Simulation summary

[BEEF-vdW] SmPd2Al3 (P6/mmm): a = 5.445 angstrom, c lattice constant = 4.267 angstrom [measured: a = 5.413, c = 4.2 Å (diffraction)]